Computed values

Compound; Symmetry; System; Functional; Remark; Average volume per atom [A^3/atom]; experimental value
iron nitride (FeN₄); P-1, triclinic; under biaxial strain of -1% in the (001) plane; r2SCAN; -; 7.3; -
barium strontium tin sulfide (BaSrSnS₄); Ama2, orthorhombic; -; r2SCAN; -; 29.0; -
Ge₂Si; I-4m2, tetragonal; -; HSE06; -; 21.9; -
GePdTe₄; P2/m, monoclinic; -; optPBE-vdW; -; 28.1; -
AlB₂P₃; P3m1, trigonal; under uniaxial strain of +1.5% in the [0001] direction; LDA; -; 14.0; -
Pt2Cu2AsPS4; Cm; at 8 GPa; HSE06; -; 16.1; -
As₃Ga₂In₄Sb₃; P3m1, trigonal; -; HISS; -; 29.3; -
lead zinc telluride (Pb₃Zn₂Te₅); I-4m2, tetragonal; -; r2SCAN; -; 38.8; -
Bi₂CdGe; I-42d, tetragonal; -; PET-OMAD-S (machine-learned potential); -; 34.3; -
zircon O₄ScV; -; -; PET-OMAD-S+D3(BJ) (machine-learned potential); -; 11.4; volume = 11.79 Å³/atom (296 K, diffraction)
CdI₂O₂Pb₂; C2/m, monoclinic; -; r2SCAN+rVV10; -; 25.4; -
ordered GaTe₀.₂₅S₀.₇₅; P3m1, trigonal; under biaxial strain of -1.5% in the (0001) plane; vdW-DF2; -; 26.3; -
magnesium cadmium sulfide (MgCd₂S₃); P3m1, trigonal; under biaxial strain of -1% in the (0001) plane; LDA; -; 23.0; -
MgNi₂Al intermetallic; P4/mmm, tetragonal; -; MACE-MPA-0 (machine-learned potential); -; 13.0; -
BaScGeF; P4/nmm; +2% biaxial strain in the (110) plane; r2SCAN; -; 26.0; -
TiAuIn intermetallic; F-43m, cubic; -; SCAN; -; 20.3; -
Ag2HgGeSe4; I-4; -; PBEsol; -; 25.9; -
ordered Rb₀.₅Na₀.₅ZnP; P-3m1, trigonal; -; PET-OMat-S (machine-learned potential); -; 23.7; -
C₂CsO₂; C2/m, monoclinic; under uniaxial strain of -1.2% in the [010] direction; PBEsol; -; 18.6; -
LaAg₂Al₂ intermetallic; I4/mmm, tetragonal; under biaxial strain of +1.5% in the (110) plane; LDA; -; 20.6; -
ordered Sr₀.₅Ca₀.₅As; P-6m2, hexagonal; -; HISS; -; 28.7; -
cadmium mercury zinc selenide (CdHgZn₄Se₆); P3m1, trigonal; -; HSE06; -; 25.1; -
dysprosium iridium silicide (DyIrSi₃); I4mm, tetragonal; under uniaxial strain of +1% in the [100] direction; r2SCAN; doubtful: the cells may be in different spin or electronic states, so their differences needn't come from the stated change; 17.2; -
Be2Zn3CdSe2Te4; C2; -; HSE06; -; 25.6; -
zirconium tin platinum selenide (Zr₂SnPtSe₈); P3m1, trigonal; under biaxial strain of +3% in the (0001) plane; rVV10; -; 26.0; -
AuZn2Al; I-4m2; -; r2SCAN; -; 15.3; -
nickel copper germanide (Ni₂Cu₂Ge); P-3m1, trigonal; -; r2SCAN; -; 12.8; -
sodium indium selenide (NaInSe₂); C2, monoclinic; -; PET-MAD-S 1.6 (machine-learned potential); -; 26.4; NaInSe2 (R-3m): volume = 23.79 Å³/atom (diffraction)
barium magnesium chloride (Ba₂MgCl₆); P-62m, hexagonal; -; PET-OMat-S (machine-learned potential); -; 26.3; -
ordered K₁.₅Na₀.₅HOCl; Pm, monoclinic; -; r2SCAN; -; 19.7; -
iron indium germanide (Fe₂InGe); Fm-3m, cubic; -; r2SCAN; "not the ground state; doubtful"; 14.6; -
MoRh₂Cu intermetallic; I4/mmm, tetragonal; -; PET-MAD-S 1.6 (machine-learned potential); -; 13.7; -